DFT results

Calculations on GaIn2N3 (#156) with r2SCAN yield a cell volume per atom of 14.2 Å³/atom.
Calculations on NbMoN2 (#164) (-2.4% biaxial strain in the (10-10) plane) with PET-MAD-S 1.6 (machine-learned potential) yield a cell volume per atom of 10.1 Å³/atom.
Calculations on Sr2Ca2Sb2O (#44) with PBE yield a cell volume per atom of 28.8 Å³/atom.
With SevenNet-0 (machine-learned potential), we obtain for MgLaInO4 (#107) a cell volume per atom of 13.0 Å³/atom.
Calculations on BVO4 (#82) (at 2 GPa) with PBE yield a cell volume per atom of 13.7 Å³/atom.
With r2SCAN+rVV10, we obtain for fluorite-type SnO2 a cell volume per atom of 10.7 Å³/atom. In the lab, SnO2 (P42/mnm) shows a volume of 11.92 Å³/atom (diffraction).
Calculations on BaHfO2S (#123) with PBEsol yield a cell volume per atom of 17.9 Å³/atom.
With PET-OMat-S+D3(BJ) (machine-learned potential), we obtain for SrMgSe2 (#166) (+1.5% biaxial strain in the (0001) plane) a cell volume per atom of 25.1 Å³/atom.
With PBEsol, we obtain for Li4TiO4 (#63) a cell volume per atom of 9.9 Å³/atom.
With PET-OMat-S+D3(BJ) (machine-learned potential), we obtain for Al2AsSb (#156) (+1% uniaxial strain along [0001]) a cell volume per atom of 26.0 Å³/atom.
Calculations on MgCl2 (Pnnm) with PET-OMAD-S (machine-learned potential) yield a cell volume per atom of 21.4 Å³/atom. When MgCl2 (P-3m1) is measured, the volume is 22.68 Å³/atom (diffraction).
With PBE, we obtain for Ta3Ga2 (#127) a cell volume per atom of 16.8 Å³/atom.